Simulation summary

Calculations on LaPt2Rh2Sm (No. 44) ((001) plane strained biaxially by +3%, remaining dimensions unchanged) with DFT-PBEsol yield a net magnetic moment μ of 0.95 μB/atom. Calculations on AgNaHI (P4mm) with revPBE yield an electron effective mass m* of 0.29 mₑ. With DFT-PBEsol, we obtain for LiH (Fm-3m) (-1% biaxial strain in the (001) plane) (remark: without LO-TO splitting) a highest Γ-point phonon frequency of 669 1/cm. Experimentally, unstrained LiH (Fm-3m) has a highest zone-centre phonon of 592.4 cm⁻¹. With PET-OMat-S (machine-learned potential), we obtain for Fe5N6Sn (No. 12) a GH of 68.14 GPa, a Hill-averaged Young's modulus of 185.5 GPa, a Poisson's ratio (Voigt–Reuss–Hill average) of 0.361, a polycrystalline longitudinal sound velocity of 6.575 km/s, a shear sound speed (polycrystalline) of 3.064 km/s and a θD from the mean sound velocity of 490.4 K. With DFT-PBE, we obtain for Fe2SmZn (No. 62) a ΔEf of 0.08 eV/atom. Calculations on Mg4CdZnO6 (P2/m) (at 12 GPa) with DFT-PBEsol (remark: without LO-TO splitting) yield a highest Γ-point phonon frequency of 658 1/cm. With DFT-HSE06, we obtain for a sheet of molybdenum diselenide a theoretical minimum direct band gap of 2.157 eV. Calculations on AlLa2O6Ru (No. 123) with DFT-PBE yield a DOS within ~0.2 eV of EF of 0.283 states/eV per atom. Calculations on AlGaInLuO6 (No. 8) (+2.4% [010] uniaxial strain, lateral dimensions fixed) with DFT-PBE (remark: doubtful) yield a directionally averaged hole effective mass (harmonic mean) of 2.463 mₑ. Calculations on AsMn3Ni3P2 (No. 189) with DFT-PBE (remark: not the ground state) yield a ΔEf of -0.43 eV/atom. Calculations on K2NiF4-type MnO4Sr2 with DFT (LDA) yield an atomic volume of 12.1 Å³ per atom. As measured, MnO4Sr2 (I4/mmm) has a volume of 12.80 Å³/atom (diffraction). With DFT-r2SCAN, we obtain for CuF5Mn (No. 14) a maximum local spin moment of 3.820 μB.